Calculated properties

Mo3Si4 (I4/mmm) was studied in r2SCAN, at 300 K with vibrations, where its volume at 300 K with vibrations by r2SCAN equals 13.79 Å³ per atom.

NdAlO3 (R-3c) was studied in r2SCAN, at 300 K with vibrations, where its volume at 300 K with vibrations by r2SCAN equals 10.74 Å³ per atom. Experiment gives it a volume of 10.69 Å³/atom (diffraction).